Simulation summary

Formula & Symmetry & Case & experiment & Method & Remark & Result \\
\hline
WZrSSe3 & P3m1 & - & - & SCAN & doubtful & DOS within ~0.2 eV of E$_{F}$ 0.200 states/eV per atom \\
calcium thallium carbide CaTl$_{2}$C$_{2}$ & P$\bar{3}$m1 & - & - & LDA & doubtful & DOS within ~0.2 eV of E$_{F}$ 0.033 states/eV per atom \\
L12 LuAl3 & Pm-3m & - & - & rSCAN & doubtful & DOS within ~0.2 eV of E$_{F}$ 0.301 states/eV per atom \\
HfTi3Si4 & Pm & -4.5% biaxial strain in the (001) plane, other dimensions held & - & MS2 & - & DOS within ~0.2 eV of E$_{F}$ 0.261 states/eV per atom \\
BiFeO$_{6}$PbSr & F$\bar{4}$3m & pressurized to 9 GPa & - & GGA-PBEsol & not the ground state & DOS within ~0.2 eV of E$_{F}$ 0.343 states/eV per atom; spin polarization around the Fermi energy -80.74 %; largest local magnetic moment (spin contribution) 2.306 μB \\
hafnium titanium nitride HfTi$_{2}$N$_{3}$ & I4/mmm & -1.2% (100) biaxial strain & - & GGA-PBEsol & - & DOS within ~0.2 eV of E$_{F}$ 0.357 states/eV per atom; E$_{strain}$ 5.360 meV per atom; average in-plane stress (σ$_{xx}$ + σ$_{yy}$)/2 (tensile > 0) -6.996 GPa \\
intermetallic AuIn & Fm$\bar{3}$m & - & - & GGA-PBEsol & - & DOS within ~0.2 eV of E$_{F}$ 0.343 states/eV per atom; E − E(P4/mmm) -13.21 meV per atom \\
titanium molybdenum nitride Ti$_{4}$MoN$_{5}$ & R$\bar{3}$m & -1% (0001) biaxial strain & - & GGA-PBE & doubtful & DOS within ~0.2 eV of E$_{F}$ 0.405 states/eV per atom; E$_{strain}$ 3.316 meV per atom \\
hafnium tantalum selenide Hf$_{2}$TaSe$_{6}$ & - & 2D slab & - & LDA & - & DOS within ~0.2 eV of E$_{F}$ 0.333 states/eV per atom \\
TlBiMo2O6 & Pmm2 & +3% biaxial strain in the (100) plane & - & r2SCAN+rVV10 & - & DOS within ~0.2 eV of E$_{F}$ 0.290 states/eV per atom; average in-plane stress (σ$_{xx}$ + σ$_{yy}$)/2 (tensile > 0) 8.787 GPa \\
Pb2Si & Imm2 & +1.5% uniaxial strain along [100] & - & GGA-PBE & - & DOS within ~0.2 eV of E$_{F}$ 0.219 states/eV per atom; E$_{strain}$ 0.544 meV per atom; uniaxial stress (tension positive) 0.350 GPa \\
tantalum tungsten carbide Ta$_{3}$W$_{2}$C$_{5}$ & R$\bar{3}$m & pressurized to 6 GPa & - & r2SCAN+rVV10 & doubtful & DOS within ~0.2 eV of E$_{F}$ 0.307 states/eV per atom \\
WMoN2 & P63/mmc & +2% uniaxial strain along [1-100] & - & GGA-PBE & - & DOS within ~0.2 eV of E$_{F}$ 0.361 states/eV per atom \\
RuIr3Ni2Si3 & P3m1 & - & - & r2SCAN+rVV10 & - & DOS within ~0.2 eV of E$_{F}$ 0.646 states/eV per atom \\
L21 MnNi$_{2}$Sn & - & - & - & GGA-PBEsol & - & DOS within ~0.2 eV of E$_{F}$ 0.642 states/eV per atom; average band velocity magnitude at E$_{F}$ 4.460 10⁵ m/s; spin polarization around the Fermi energy -27.18 %; largest local magnetic moment (spin contribution) 3.437 μB \\
NbS$_{5}$SeSn$_{2}$ & P3m1 & - & - & PBE+D3(BJ) & - & DOS within ~0.2 eV of E$_{F}$ 0.284 states/eV per atom \\
strontium zirconium ruthenium oxide Sr$_{2}$ZrRuO$_{6}$ & I4/m & +3.6% strain along [100], no Poisson relaxation & - & GGA-PBEsol & - & DOS within ~0.2 eV of E$_{F}$ 0.266 states/eV per atom; spin polarization around the Fermi energy -94.37 %; largest local magnetic moment (spin contribution) 1.067 μB; E$_{strain}$ 12.55 meV per atom; uniaxial stress (tension positive) 8.709 GPa \\
Pd2In3 & P-3m1 & on the lattice of Ni2In3 & - & GGA-PBE & - & DOS within ~0.2 eV of E$_{F}$ 0.264 states/eV per atom; free-carrier plasma energy averaged over all directions 6.020 eV; basal-plane Drude plasma energy ħω_p 6.428 eV; free-carrier plasma energy in the c direction 5.108 eV; orientationally averaged ρλ figure of merit 13.85 10⁻¹⁶ Ω m²; basal-plane ρλ 12.41 10⁻¹⁶ Ω m² \\
intermetallic RuCoAl$_{2}$ & P4/mmm & +1% [110] uniaxial strain & - & GGA-PBEsol & - & DOS within ~0.2 eV of E$_{F}$ 0.605 states/eV per atom; average band velocity magnitude at E$_{F}$ 3.990 10⁵ m/s; E$_{strain}$ 0.910 meV per atom; uniaxial stress (tension positive) 2.455 GPa \\
Pt$_{3}$SSe$_{5}$ & P3m1 & - & - & LDA & - & DOS within ~0.2 eV of E$_{F}$ 0.231 states/eV per atom \\
barium strontium tantalum oxide BaSrTa$_{2}$O$_{6}$ & Amm2 & - & - & r²SCAN & - & DOS within ~0.2 eV of E$_{F}$ 0.235 states/eV per atom \\
hexagonal close-packed Mg & - & - & shear modulus = 17 GPa (hcp), Young's modulus = 44.8 GPa (cast), C11 = 59.7 GPa (experimental value quoted from the AIP Handbook), C12 = 26.12 GPa (hexagonal, single crystal, 298 K) & vdW-DF2 & - & DOS within ~0.2 eV of E$_{F}$ 0.384 states/eV per atom; average band velocity magnitude at E$_{F}$ 10.37 10⁵ m/s; G$_{VRH}$ 19.25 GPa; Hill-averaged Young's modulus 48.81 GPa; C$_{11}$ 59.79 GPa; C$_{12}$ 23.79 GPa \\
Ni2B & I4/mcm & - & - & LDA & - & DOS within ~0.2 eV of E$_{F}$ 0.622 states/eV per atom \\
intermetallic MnCoAl$_{2}$ & P4/mmm & - & - & GGA-PBEsol & - & DOS within ~0.2 eV of E$_{F}$ 0.442 states/eV per atom; average band velocity magnitude at E$_{F}$ 3.979 10⁵ m/s; spin polarization around the Fermi energy -6.68 %; largest local magnetic moment (spin contribution) 2.254 μB \\
Ba2CoWS6 & Fm-3m & at 8 GPa & - & GGA-PBE & doubtful & DOS within ~0.2 eV of E$_{F}$ 0.353 states/eV per atom; spin polarization around the Fermi energy -3.67 % \\
cubic perovskite O$_{3}$RuSr & - & - & O3RuSr (perovskite, Pnma): ordered moment = 1.4 μB (for Ru, neutron diffraction) & r²SCAN & - & DOS within ~0.2 eV of E$_{F}$ 0.235 states/eV per atom; spin polarization around the Fermi energy -59.77 %; largest local magnetic moment (spin contribution) 1.626 μB \\
body-centered cubic V & - & pressurized to 20 GPa & V (Im-3m) at ambient pressure: plasma energy = 5.29 eV (from infrared Drude fit, optical) & revPBE & - & DOS within ~0.2 eV of E$_{F}$ 1.648 states/eV per atom; average band velocity magnitude at E$_{F}$ 4.216 10⁵ m/s; free-carrier plasma energy averaged over all directions 8.667 eV; orientationally averaged ρλ figure of merit 3.276 10⁻¹⁶ Ω m² \\
molybdenum rhenium sulfide MoReS$_{4}$ & - & 2D slab & - & LDA & - & DOS within ~0.2 eV of E$_{F}$ 0.553 states/eV per atom \\
intermetallic RuIr$_{2}$Co$_{3}$ & P3m1 & - & - & LDA & - & DOS within ~0.2 eV of E$_{F}$ 1.103 states/eV per atom; spin polarization around the Fermi energy -6.26 %; largest local magnetic moment (spin contribution) 1.688 μB \\
intermetallic Na$_{2}$MgCd & P6$_{3}$/mmc & +4.5% strain along [1$\bar{1}$00], no Poisson relaxation & - & GGA-PBE & - & DOS within ~0.2 eV of E$_{F}$ 0.492 states/eV per atom; E$_{strain}$ 6.823 meV per atom; uniaxial stress (tension positive) 1.503 GPa \\
BiNbC2 & P3m1 & - & - & PBE+D3(BJ) & - & DOS within ~0.2 eV of E$_{F}$ 0.428 states/eV per atom \\
Si$_{5}$Sn & R32 & - & - & PW91 & - & DOS within ~0.2 eV of E$_{F}$ 0.400 states/eV per atom \\